HSE06 run on AgBiO2 (R-3m) finished: mean atomic volume = 18 Å^3/atom
r2SCAN run on ZrRhCu2 (I4/mmm) finished: mean atomic volume = 14 Å^3/atom
r2SCAN run on cubic PmDyHg2 (#225) finished: mean atomic volume = 26 Å^3/atom
r²SCAN+rVV10 run on rhombohedral MgNb2O6 (#146) finished: mean atomic volume = 12 Å^3/atom [measured: MgNb2O6 (Pbcn): volume = 11.31 Å³/atom (diffraction)]
r2SCAN run on orthorhombic LaTh2NiSi (#38) finished: mean atomic volume = 27 Å^3/atom
r2SCAN run on orthorhombic CaInGa (#62) finished: mean atomic volume = 24 Å^3/atom
vdW-DF3-opt2 run on rhombohedral LiW2N4H3 (#160) finished: mean atomic volume = 9 Å^3/atom
r²SCAN+rVV10 run on orthorhombic SrBr2 (#62) finished: mean atomic volume = 34 Å^3/atom [measured: volume = 37.65 Å³/atom (diffraction)]